Simulation summary

Task: estimate the hybrid DFT (HSE06) result for LiBSe2 (I-42d) (at 3 GPa).
Answer: calculated energy gap 2.61 eV

Q: What does DFT (r2SCAN) give for orthorhombic Al4NAs3 (#38)?
A: The DOS within ~0.2 eV of EF is 0.071 states/eV per atom.

Q: What does WC+SOC give for cubic GaFe (#221) (on the lattice of FeAl)?
A: The magnetic moment per atom is 0.33 μ_B/atom.

Task: estimate the r2SCAN+D3(BJ) result for monoclinic AsFCl2 (#8) (at 4.5 GPa).
Answer: wavenumber of the lowest-lying optical phonon at the Brillouin zone centre (negative if imaginary) 91.73 cm^-1

Q: What does hybrid DFT (HSE06) give for hexagonal PtBaTe (#187)?
A: The DOS within ~0.2 eV of EF is 0.043 states/eV per atom.

Q: What does SevenNet-l3i5 (machine-learned potential) give for rhombohedral GaHf2C (#166)?
A: The polycrystalline shear modulus in the Voigt-Reuss-Hill approximation is 56.84 GPa, the Young's modulus E in the Hill approximation is 148.3 GPa, the elastic stiffness c11 is 224.6 GPa, the elastic stiffness c12 is 93.33 GPa, the elastic stiffness c13 is 89.04 GPa and the elastic stiffness c33 is 163.0 GPa.

Task: estimate the r2SCAN+rVV10 result for Sr2PbO4-type SnCd2O4.
Answer: cell volume per atom 12.5 Å³ per atom
In experiments on SnCd2O4 (Pbam), the volume is 12.51 Å³/atom (diffraction).

Task: estimate the CAM-B3LYP+SOC result for monoclinic Cu2ThK2S4 (#12) (+1.5% biaxial strain in the (100) plane, other dimensions held).
Answer: calculated min. direct gap 4.936 eV
In experiments on unstrained Cu2ThK2S4 (C2/m), the band gap is 2.17 eV (optical measurement).

Task: estimate the DFT (PBEsol) result for tetragonal AlMg2AgTe4 (#121) (at 1.5 GPa).
Answer: lattice constant a 6.296 Å, lattice constant c 12.33 Å, D_calc 4.713 g cm⁻³ and average nearest-neighbor distance 2.656 Å

Q: What does PET-OMat-S (machine-learned potential) give for orthorhombic ordered Mg0.5Zn0.5S0.75Te0.25 (#38) (at 4 GPa)?
A: The cell volume per atom is 22.5 Å³ per atom.

Task: estimate the HISS result for monoclinic NbGaO4 (#12).
Answer: calculated energy gap 5.88 eV

Q: What does hybrid DFT (HSE06) give for trigonal Mg5CaP4 (#164) (+2.4% biaxial strain in the (0001) plane, other dimensions held)?
A: The wavenumber of the lowest-lying optical phonon at the Brillouin zone centre (negative if imaginary) is 80.21 cm^-1.

Q: What does DFT (r2SCAN) give for orthorhombic LuLa3S4 (#65)?
A: The electron-phonon coupling constant λ is 0.509 and the electronic MFP λe (T = 300 K) is 5.373 nm.

Q: What does DFT (r2SCAN) give for cubic SnNiIn (#216)?
A: The DOS within ~0.2 eV of EF is 0.345 states/eV per atom, the mean carrier speed at the Fermi energy is 9.949 10⁵ m/s, the polycrystalline shear modulus in the Voigt-Reuss-Hill approximation is 44.86 GPa, the Young's modulus E in the Hill approximation is 116.5 GPa, the elastic stiffness c11 is 161.9 GPa and the elastic stiffness c12 is 63.46 GPa.

Q: What does DFT (PBEsol) give for LaCoC2 (Amm2)?
A: The heat of formation is -0.32 eV per atom.

Task: estimate the hybrid DFT (HSE06) result for RbYIn2F6 (R3) (at 1.5 GPa).
Answer: calculated min. direct gap 4.257 eV

Task: estimate the hybrid DFT (HSE06) result for rhombohedral ordered Mg0.4Cd0.6S0.6Te0.4 (#160) (+0.8% uniaxial strain along [11-20]).
Answer: cell volume per atom 28.3 Å³ per atom

Q: What does r2SCAN+rVV10 give for rhombohedral ScGeSbTe4 (#160) (+1.5% biaxial strain in the (0001) plane)?
A: The strain energy is 3.160 meV atom⁻¹ and the mean in-plane stress σ∥ (positive = tensile) is 1.116 GPa.

Task: estimate the TASK result for monoclinic ordered Ga0.25Sc0.25Al0.5N (#8).
Answer: electron effective mass 0.56 m0

Task: estimate the AM05 result for hexagonal ZnLuIn (#189) (remark: doubtful: it includes the strain energy of another functional's geometry).
Answer: heat of formation -0.38 eV per atom

Q: What does HISS+SOC give for trigonal ordered Ti0.25Zr0.75S0.25Se1.75 (#156) (+0.5% biaxial strain in the (0001) plane)?
A: The calculated min. direct gap is 1.101 eV.

Task: estimate the DFT (r2SCAN) result for tetragonal ZnPdPtHf (#119).
Answer: ρλ figure of merit for basal-plane transport 32.43 10⁻¹⁶ Ω m² and bulk resistivity × MFP, c direction 167.2 10⁻¹⁶ Ω m²

Q: What does DFT (PBEsol) give for Pd3FeAg2 (P4/mmm) (remark: doubtful: it relaxed to a cell whose proportions differ from the given one's by over 8%)?
A: The elastic stiffness c13 is 143.7 GPa, the elastic stiffness c33 is 209.6 GPa, the elastic stiffness c44 is 80.88 GPa, the maximum atom-resolved spin moment is 3.094 Bohr magnetons, the polycrystalline Poisson's ratio ν (Hill average) is 0.350 and the longitudinal wave speed cL in a polycrystal is 4.624 km/s.

Q: What does TM give for CaSb2SnO6 (R3)?
A: The calculated energy gap is 3.11 eV.